Calculated properties

[DFT (PBEsol)] SnHgS2 (P-3m1) (remark: without LO-TO splitting): highest optical phonon frequency at Γ = 340 cm⁻¹
[r²SCAN0] Sc5GaN6 (P2/m): volume per atom = 11 Å^3/atom
[HSE06 hybrid DFT] NaIn3P2Te2 (P-4m2): lattice parameter a = 4.310 Å, cell parameter along the c axis = 13.50 Å, ρ_calc = 4.532 g/cm3, mean nearest-neighbour (NN) spacing = 2.689 Å, shortest Te nearest-neighbour distance = 2.774 Å, longest center-to-vertex distance in the Te coordination polyhedron = 3.049 Å
[r²SCAN+D4] Al2S2Te (I4_1md): computed VBM–CBM gap = 3.1 eV
[HSE06 hybrid DFT] LaYGaSn (Amm2): volume per atom = 28 Å^3/atom
[DFT-LDA] CaZn2O3 (P31m): electron effective mass m* = 0.24 m_e
[r2SCAN meta-GGA] Sn2SSe (I41/amd): ρ_calc = 5.582 g/cm3, mean nearest-neighbour (NN) spacing = 2.901 Å, lattice parameter a = 5.924 Å, cell parameter along the c axis = 11.81 Å, average Sn-site bond length (6 nearest neighbors) = 2.960 Å
[r²SCAN+rVV10] Ni5GeSn (P4/mmm): ΔEf = -0.1 eV/atom
[r2SCAN meta-GGA] Cu2CdCl4 (P-42m): computed smallest direct gap = 1.075 eV
[GAM] Hg3SSe2 (P3m1), -2.4% uniaxial strain along [11-20]: volume per atom = 31 Å^3/atom
[HSE06 hybrid DFT] KNaC2N2 (C2/c): computed VBM–CBM gap = 6.3 eV
[r2SCAN meta-GGA] FeNi5 (Cmmm): density of electronic states g(E) within roughly 0.2 eV on either side of the Fermi level = 0.687 states/eV per atom, spin polarization near the Fermi level = -55.96 %, highest spin moment of any atom = 3.163 μB
[r2SCAN meta-GGA] SnGe7 (I-42m): ΔEf = 0.0 eV/atom
[r2SCAN meta-GGA] YScCO (P6_3mc): mh* (harmonic average over directions) = 1.180 m_e
[r2SCAN meta-GGA] InAl7N8 (P3m1): ρ_calc = 3.921 g/cm3, mean nearest-neighbour (NN) spacing = 1.901 Å, lattice parameter a = 3.154 Å, cell parameter along the c axis = 20.44 Å, average In-site bond length (4 nearest neighbors) = 2.090 Å
[HSEsol] NaLiHgF6 (P312): computed VBM–CBM gap = 0.0 eV
[r2SCAN meta-GGA] Ni3PtAl8 (Pm-3m): ΔEf = -0.6 eV/atom
[PBE0] ilmenite CdSnO3: computed VBM–CBM gap = 3.5 eV; vs lab value: band gap 3.07 eV (ilmenite)
[r²SCAN+D3(BJ)-ATM] NbV3O10 (Pm) (remark: doubtful: the cell and its end members may not have kept one structure): enthalpy of mixing ΔH_mix from the P21/m end members V2O5 and Nb2O5 = 14.91 meV per atom
[r2SCAN meta-GGA] CdZn3Se3Te (P3m1), -0.75% uniaxial strain along [11-20]: strain energy per atom = 0.286 meV per atom, stress along the uniaxial loading direction (positive for tension) = -0.479 GPa
[DFT (PBEsol)] AuCuCl6 (R-3): G_Hill = 14.13 GPa, modulus of elasticity (Hill average) = 35.84 GPa, c11 = 37.64 GPa, c12 = 9.38 GPa, c13 = 24.88 GPa, c33 = 59.55 GPa
[optB86b-vdW] Ti4Zn (I4/mmm), +2.4% biaxial strain in the (100) plane: density of electronic states g(E) within roughly 0.2 eV on either side of the Fermi level = 1.308 states/eV per atom
[PET-MAD-S 1.6 (machine-learned potential)] Hg3Zn2S5 (R3m): ΔEf = -0.5 eV/atom
[optB86b-vdW] ε-Cu3Sn (Pmmn): volume per atom = 14 Å^3/atom; vs lab value: volume 14.05 Å³/atom (diffraction)
[rVV10] Mo2Cu (I4/mmm), on the lattice of Mo2Al: density of electronic states g(E) within roughly 0.2 eV on either side of the Fermi level = 1.085 states/eV per atom, average electron speed at the Fermi level = 2.899 10⁵ m/s
[DFT (PBEsol)] LaRu2Si2N (I4/mmm), +1.5% uniaxial strain along [110] (remark: without LO-TO splitting): highest optical phonon frequency at Γ = 987 cm⁻¹
[DFT (PBEsol)] MgZnO2 (P4/mmm), -1% uniaxial strain along [110]: strain energy per atom = 0.712 meV per atom, stress along the uniaxial loading direction (positive for tension) = -2.082 GPa
[DFT (PBEsol)] InAl5PAs5 (Pmm2), at 4 GPa (remark: without LO-TO splitting): highest optical phonon frequency at Γ = 437 cm⁻¹
[HSE06 hybrid DFT] MgZn (Cmcm): computed VBM–CBM gap = 0.0 eV; vs lab value: MgZn (oP4 (AuCd type), Pmma): band gap 0 eV (a metal, no gap)
[r²SCAN+D3(BJ)-ATM] K3NaMoWO8 (P3m1): computed VBM–CBM gap = 5.0 eV
[DFT-LDA] ZnTiTeO6 (P312) (remark: doubtful: it includes the strain energy of another functional's geometry): ΔEf = -2.1 eV/atom
[r2SCAN meta-GGA] BeHg4S3Te2 (R3m): minimum optical phonon frequency ω_min at the Γ point (imaginary modes negative) = 17.97 cm⁻¹